First-principles data

1. Ba2V2Te2O11 (space group P21/m): optB86b-vdW lattice constant a 7.465 Å, lattice constant b 7.674 Å, lattice constant c 9.561 Å, cell angle β 93.62 degrees
2. antifluorite Rb2O (space group Fm-3m): hybrid DFT (HSE06) computed band gap 2.64 eV
3. PdCrO2 delafossite: revPBE volume 11.6 Å³/atom
4. wurtz-stannite AgCd2GaS4, on the r2SCAN structure: G0W0 from r2SCAN computed least direct gap 2.48 eV; vs experiment: optical gap = 2.15 eV (orthorhombic, 300 K)
5. CsCl-type CsBr (space group Pm-3m): r2SCAN+D4 lattice constant a 4.303 Å; vs experiment: a = 4.29 Å (cubic CsCl type, quoted experimental value)
6. beta-FeSe (space group P4/nmm): PBE0 volume 24.9 Å³/atom; vs experiment: volume = 19.66 Å³/atom (295 K, diffraction)
7. SmCrO3 (samarium chromite) (space group Pnma): BEEF-vdW (remark: in its own antiferromagnetic order; 4f moments left out) net magnetic moment 0.00 μB/atom
8. wurtzite aluminum nitride: optB88-vdW isotropic shear modulus 125 GPa, isotropic Young's modulus 310 GPa, isotropic Poisson's ratio 0.238, elastic constant C11 384 GPa, elastic constant C12 129 GPa, elastic constant C13 95.9 GPa; vs experiment: shear modulus = 127 GPa (ceramic), Young's modulus = 308 GPa (298 K), Poisson's ratio = 0.24 (ceramic, substrate material), C11 = 410 GPa, C12 = 149 GPa (wurtzite, 298 K), C13 = 98.9 GPa (single crystal, ultrasonic pulse-echo)
9. rock-salt YSb (space group Fm-3m): vdW-DF2 isotropic shear modulus 34.8 GPa, isotropic Young's modulus 85.8 GPa, isotropic Poisson's ratio 0.233, elastic constant C11 124 GPa, elastic constant C12 18.6 GPa, elastic constant C13 18.6 GPa
10. Cs2SO4 (caesium sulphate) (space group Pnma): MS2 volume 20.4 Å³/atom; vs experiment: volume = 20.00 Å³/atom (diffraction)
11. Fe3P (triiron phosphide) (space group I-4): revPBE net magnetic moment 1.48 μB/atom; vs experiment: saturation moment per atom = 1.35 μB
12. HfGeO4 (hafnium germanate) (space group I41/a): SCAN elastic constant C33 352 GPa, elastic constant C44 85.0 GPa, elastic constant C66 114 GPa
13. β-triniobium octabromide: r2SCAN+D3 (remark: without LO-TO splitting) highest zone-center phonon frequency 308 cm-1; vs experiment: highest zone-centre phonon = 310 cm⁻¹ (300 K, polarized Raman scattering)
14. Cd3 Cs2 Te4 (space group Ibam): r2SCAN+rVV10, corrected for spin-orbit coupling formation energy -0.87 eV/atom
15. CaIrO3 (calcium iridate) (space group Cmcm): r2SCANh lattice constant a 3.167 Å, lattice constant b 9.801 Å, lattice constant c 7.233 Å; vs experiment: a = 3.136, b = 9.882, c = 7.299 Å (205 K, diffraction, on the paper's own axes)
16. Ga1 Pd2 (space group Pnma): B3LYP lattice constant a 5.820 Å, lattice constant b 4.077 Å, lattice constant c 7.878 Å; vs experiment: a = 5.493, b = 4.064, c = 7.814 Å (diffraction, on the paper's own axes)
17. CsSmCdSe3 (space group Cmcm): HSE06+D3 volume 30.5 Å³/atom; vs experiment: volume = 31.66 Å³/atom (153 K, diffraction)
18. orthorhombic zinc monoantimonide (space group Pbca): DFT (r2SCAN) isotropic shear modulus 35.2 GPa, isotropic Young's modulus 87.0 GPa, isotropic Poisson's ratio 0.238, elastic constant C11 99.4 GPa, elastic constant C12 32.7 GPa, elastic constant C13 32.6 GPa; vs experiment: shear modulus = 32.2 GPa (at 300 K, from ultrasonic elastic constants), Young's modulus = 80.6 GPa (single crystal, 300 K, Hill average of ultrasonic elastic constants), Poisson's ratio = 0.253 (single crystal, 300 K, Hill average of ultrasonic elastic constants)
19. Ni12 P7 Yb2 (space group P-6): PBE+D3 lattice constant a 8.959 Å, lattice constant c 3.598 Å; vs experiment: a = 9.051, c = 3.658 Å (diffraction)
20. Ge3 V5 (space group I4/mcm): r2SCAN0 volume 14.6 Å³/atom; vs experiment: Ge3 V5 (P63/mcm): volume = 14.23 Å³/atom (diffraction)
21. rocksalt lead(II) selenide (space group Fm-3m): hybrid DFT (HSE06) computed band gap 0.79 eV; vs experiment: band gap = 0.28 eV (cubic, direct)
22. K4 Nb2 S11 (space group Pca21): HSEsol formation energy -1.03 eV/atom
23. Na2W2O7 (space group Cmce): B3LYP computed least direct gap 5.74 eV
24. blue gold (AuIn2): r2SCAN+rVV10, corrected for spin-orbit coupling formation energy -0.31 eV/atom; vs experiment: formation enthalpy = -18 kcal/mol (298.15 K)